First-principles data

- Ca4NAsTe [Cmcm]: DFT-PBEsol computed minimum direct band gap 0.975 eV
- potassium thallium sulfide KTlS [P3m1], in the RbTlS lattice: DFT-HSE06 computed minimum direct band gap 2.241 eV
- w-BN [P6<sub>3</sub>mc], -4.5% uniaxial strain parallel to [11-20]: DFT-HSE06 computed minimum direct band gap 9.361 eV; vs expt.: BN (hexagonal (layered), P63/mmc): smallest direct gap 6.42 eV (film, 300 K, photocurrent excitation spectroscopy)
- cadmium zinc selenide Cd<sub>3</sub>ZnSe<sub>4</sub> [Amm2], strained +1.2% in shear between [010] and [100]: DFT-HSE06 computed minimum direct band gap 1.557 eV, E(ε) − E(0) 0.137 meV/atom, shear stress τ 0.134 GPa
- BaLuO<sub>6</sub>I [P312]: DD-r²SCANH+SOC computed minimum direct band gap 5.983 eV
- PbCd<sub>3</sub>Se<sub>2</sub>Te<sub>2</sub> [Amm2]: RS-DDH computed minimum direct band gap 2.010 eV
- HgB<sub>2</sub>C<sub>8</sub>N<sub>8</sub> [P-3m1]: r²SCANh computed minimum direct band gap 6.041 eV
- potassium rhodium selenide KRhSe<sub>2</sub> [R3m], biaxial ε<sub>∥</sub> = -1.5%, (0001) plane: HSE12 computed minimum direct band gap 2.405 eV, E(ε) − E(0) 4.738 meV/atom, ⟨σ<sub>∥</sub>⟩ (tension positive) -2.251 GPa